DFT results

Compound & Space group & Theory & Volume [Å³ per atom] & expt. \\
\hline
TaV$_2$B$_4$P & P-6m2 & r²SCAN & 9.6 & - \\
LiMnF$_3$ (lithium manganese fluoride) & Pna2$_1$ & PBE & 13.2 & - \\
CsCoO2 & Cc & r²SCAN & 17.9 & - \\
Rb$_2$MgI$_4$ (rubidium magnesium iodide) & I4/mmm & r2SCAN+rVV10 & 42.5 & - \\
MnCu$_3$Ge$_2$ (manganese copper germanide) & P-3m1 & r2SCAN+rVV10 & 13.4 & - \\
Na$_3$Mn$_2$Cl$_8$ (sodium manganese chloride) & C2/c & r2SCAN+U & 23.5 & - \\
antifluorite Li2S & Fm-3m & r2SCANh & 15.3 & volume = 15.62 Å³/atom (diffraction) \\
La$_4$NiMn$_3$O$_{12}$ (lanthanum nickel manganese oxide) & C2/m & r2SCAN+rVV10 & 11.6 & - \\